Sc4SeS5, free-standing 2D crystal by HSE06 (remark: doubtful) => ionization energy 7.1 eV
Pb2CdI6 (lead cadmium iodide) in P3m1, Ga atom occupying a Pb lattice site (Ga_{Pb}) (site 1 of 2), substitution level 1/8 by rev-vdW-DF2 => unit cell dimension a 4.418 Å, c-axis lattice parameter 21.01 Å, average of the 6 shortest interatomic distances from the doping site 3.039 Å, relative change in volume per atom -1.372 %
Ba-Sn compound BaSn3 in P63/mmc by PET-OMAD-S (machine-learned potential) => mean atomic volume 31 Å³/atom; vs measured: volume = 30.93 Å³/atom (120 K, diffraction)
CoNi3Si8 (cobalt nickel silicide) in Pm-3m by PBEsol => density of states within about 0.4 eV of the Fermi energy 0.196 states/eV per atom
Ag-In compound AgIn in P-6m2, (11-20)-oriented surface, 7.9 Å thick film by PBEsol (remark: doubtful) => density of states within about 0.2 eV of the Fermi energy 0.331 states/eV per atom
InGa2Al2As4P in Cm by PBE+D3 => theoretical band gap 0.8 eV
Mg2CdZn3O6 (magnesium cadmium zinc oxide) in P3m1, N atom occupying an O lattice site (N_{O}) (site 5 of 6), substitution level 1/18 by PBE => total spin moment m_s of the cell 1 μ_B, max. atomic spin moment m_s 0.466 μ_B
InGa4Al3Sb6As2 in Pm, neutral Sb vacancy (site 4 of 6), 32-atom cell, from the pure elements by PBEsol (remark: doubtful) => formation energy E_f 2.8 eV
BiSbSeTe2 in C2/m, free-standing 2D crystal, 2-layer by PET-MAD-S 1.6+D3(BJ) (machine-learned potential) => cleaving energy 0.4 J/m^2
PbBrI in R3m, sheet, 3 layers by rSCAN (remark: doubtful) => E_vac − E_CBM 3.8 eV
TiZrN2 (titanium zirconium nitride) in P4/mmm, (110)-oriented surface, 8.8 Å thick film by optB88-vdW (remark: doubtful: it includes the strain energy of another functional's geometry) => specific surface energy 1.6 J/m^2
B2 AlRu in Pm-3m, (110) surface, 6.3 Å film by PBE => WF 4.6 eV
BaIr2P2 (barium iridium phosphide) in I4/mmm, (101)-oriented surface, 7.5 Å thick film by PET-OMAD-S (machine-learned potential) => specific surface energy 1.0 J/m^2
GeBi2Te4, sheet, under +1% of biaxial strain in its plane by r2SCAN (remark: doubtful) => E_vac − E_CBM 4.8 eV
NaLiNb2Br12 (sodium lithium niobium bromide) in Pc, free-standing 2D crystal, 1-layer-thick film by PBE => orientationally averaged effective hole mass (harmonic average) 1.619 m_0
SnPtSSe3 in Pm, sheet, 4 layers by HSE06 (remark: doubtful) => ionization energy 5.1 eV
PdNiGeSi in Pmc21, (010)-oriented surface, 5.9 Å thick film by PBE => density of states within about 0.2 eV of the Fermi energy 0.504 states/eV per atom
CoNiGeSi in Pmc21, (010)-oriented surface, 11.6 Å thick film by PBEsol => average nearest-neighbor distance 2.263 Å, film thickness (nucleus to nucleus) 10.32 Å, minimum atomic pair distance r_min 2.217 Å
BiTeF in P63mc, As atom occupying a Te lattice site (As_{Te}), substitution level 1/8 by r²SCAN+D3(BJ) => unit cell dimension a 4.177 Å, c-axis lattice parameter 10.29 Å, average of the 3 shortest interatomic distances from the doping site 2.814 Å, relative change in volume per atom -3.970 %
zinc blende SnGe, (110)-oriented surface, H-terminated 4.3 Å slab by LDA => ionization energy 4.8 eV
2H-AlP, (11-20)-oriented surface, 11.7 Å thick film by PBE0@PBE => E_vac − E_CBM 3.3 eV
NbMoSSe3 in P3m1, As atom occupying a S lattice site (As_{S}) (next to 3 Nb), substitution level 1/6 by PBE+rVV10L => density of states within about 0.4 eV of the Fermi energy 0.391 states/eV per atom
K-Bi compound KBi2 in Fd-3m by r2SCAN => theoretical band gap 0.0 eV; vs measured: band gap = 0 eV (a metal, no gap)
BN, S atom occupying a N lattice site (S_{N}) in a sheet, substitution level 1/16 by PBEsol (remark: doubtful) => E_vac − E_CBM 2.5 eV